ScSn3C3N (#6) by r2SCAN → volume per atom 16 Å3/atom
PbSnO3 (#148), external pressure of 9 GPa by PBEsol → softest optical mode frequency at q = 0 (negative if unstable) 88.68 1/cm, orientationally averaged electronic relative permittivity εr,∞ 5.667, n∞ (orientational average) 2.381, linear birefringence (e-ray index minus o-ray index) 0.016
NbMoPt4 (#47) by PET-MAD-S 1.6 (machine-learned potential) → ΔHf -0.6 eV atom⁻¹
hexagonal LiO, (11-20)-plane biaxial strain: +1% by WC → computed VBM–CBM gap 2.1 eV; vs experiment: unstrained LiO (P63/mmc): optical gap = 3.0 eV (powder, 295 K, UV/Vis diffuse reflectance)